Calculated properties

At the HSE06 level, monoclinic LuInF₄ [C2/c, no. 15] shows a calculated band gap of 3.78 eV.
According to PBE0-1/3, tetragonal MgInAlTe₄ [I-4, no. 82] (+2% [100] uniaxial strain) has a calculated band gap of 3.37 eV.
According to PBEsol, WP2 [C2/m] (+1.5% biaxial strain in the (100) plane) has a calculated band gap of 0.00 eV. In the lab, unstrained WP2 (Cmc21) shows a band gap of 0 eV (a metal, no gap).
At the HSE06 level, monoclinic Ba₃LaO₄ [C2/m, no. 12] (-1.5% biaxial strain parallel to (001)) shows a calculated band gap of 0.00 eV.
At the HSE06 level, tetragonal GeMoO₄ [I4₁md, no. 109] (remark: doubtful) shows a calculated band gap of 0.54 eV.
According to rev-vdW-DF2, 1T-TaTe2 [P-3m1] has a calculated band gap of 0.00 eV. In the lab, TaTe2 (C2/m) shows a band gap of 0 eV (metallic, no gap).
According to PBEsol, rhombohedral TaSiCSn [R3m, no. 160] has a calculated band gap of 0.00 eV.
At the HSE06 level, triclinic copper metavanadate [P-1, no. 2] (-1% [001] uniaxial strain) shows a calculated band gap of 3.49 eV.
At the optB86b-vdW level, wurtzite boron arsenide [P6₃mc, no. 186] shows a calculated band gap of 1.14 eV. In experiments on BAs (cubic (zinc blende), F-43m), the band gap is 1.82 eV (single crystal, 300 K, UV-visible absorption).
At the HSE06 level, monoclinic ordered In₀.₂₅Ga₀.₅Al₀.₂₅Sb₀.₅As₀.₅ [Cm, no. 8] (-3% [001] uniaxial strain) shows a calculated band gap of 0.83 eV.
At the GAM level, monoclinic Sr₂HfPtO₆ [C2/m, no. 12] (+3% biaxial strain parallel to (001)) shows a calculated band gap of 1.65 eV.
According to PBEsol, tetragonal MgLaAg₂Al [I-4m2, no. 119] has a calculated band gap of 0.00 eV.
According to HSE06, Cd3HgS2Se2 [R3m] (+2% biaxial strain in the (10-10) plane) has a calculated band gap of 0.98 eV.
At the PBE0 level, Li2O [P42/mnm] (-3.6% biaxial strain in the (110) plane) shows a calculated band gap of 5.74 eV. Experimentally, unstrained Li2O (Fm-3m) has a band gap of 8.0 eV.
According to N12, rhombohedral WSTe [R3m, no. 160] (-1.5% biaxial strain parallel to (0001), zero out-of-plane strain) has a calculated band gap of 0.70 eV.
At the HSE06 level, orthorhombic ordered Ga₀.₆Al₀.₄As₀.₈Sb₀.₂ [Imm2, no. 44] shows a calculated band gap of 1.28 eV.